First-principles data

Ni3 Sb1 (Pm-3m) was studied in SG4, where its volume equals 12.5 Å³/atom. Experiment gives Ni3 Sb1 (Pmmn) a volume of 13.02 Å³/atom (diffraction).
Ge1 Si1(100) (Pmma) (7.8 Å film, hydrogen-capped) was studied in HSE06, where its electron affinity equals 3.19 eV.